| Crystal | Symmetry | System | Method | Computed E$_{gap}$ [eV] | expt. |
|---|---|---|---|---|---|
| Fe13Ge3 | Pm-3m | -0.75% uniaxial strain along [110] | HSE06 hybrid DFT | 0.00 | - |
| orthorhombic Mn$_4$NbTi$_3$ | Fmmm | - | GGA-PBEsol | 0.00 | - |
| Ru3CoNiAl5 | P4mm | at 8 GPa | HSE06 hybrid DFT | 0.00 | - |
| triclinic Pb$_2$ZnMg$_3$S$_4$Se$_2$ | P1 | +1.5% biaxial strain parallel to (001), zero out-of-plane strain | TPSSh | 2.60 | - |
| rhombohedral CoTlF$_6$ | R$\bar{3}$ | - | DFT-LDA | 0.00 | - |
| triclinic Ga$_3$AlTeSeS$_2$ | P1 | 50% unlike-species pairs, P1 ordering | HSE06+D3 | 1.93 | - |
| tetragonal Cu$_2$Y$_2$Zn | P4/mbm | - | HSE06 hybrid DFT | 0.00 | - |
| rhombohedral Ge$_7$Si$_2$C | R3m | at p = 12 GPa | HSE06 hybrid DFT | 0.00 | - |
| Cd2Mg2SeTe3 | P3m1 | - | HSE06 hybrid DFT | 2.02 | - |
| SnSSe | P2 | - | HSE06+D3(BJ) | 1.28 | SnSSe (alloy, P-3m1): band gap = 1.59 eV (nanostructure, diffuse reflectance) |
| rhombohedral potassium hydroxide | R3m | - | HSE03 | 5.04 | - |
| cubic tristrontium tungstate | Fm$\bar{3}$m | at p = 3 GPa | PBE0@PBE | 5.30 | - |
| MoWTi2S8 | Imm2, #44 | - | OFR2 | 0.00 | - |
| LaYSn2Sb2O12 | P31m | +1.5% biaxial strain in the (0001) plane | r2SCAN0 | 4.36 | - |
| triclinic C$_7$H$_5$NO$_5$ | P$\bar{1}$ | - | r2SCAN+D3(BJ) | 2.71 | - |
| C10H6Br2N2O4 | P-1 | at 1 GPa | HSE06+D3 | 2.33 | - |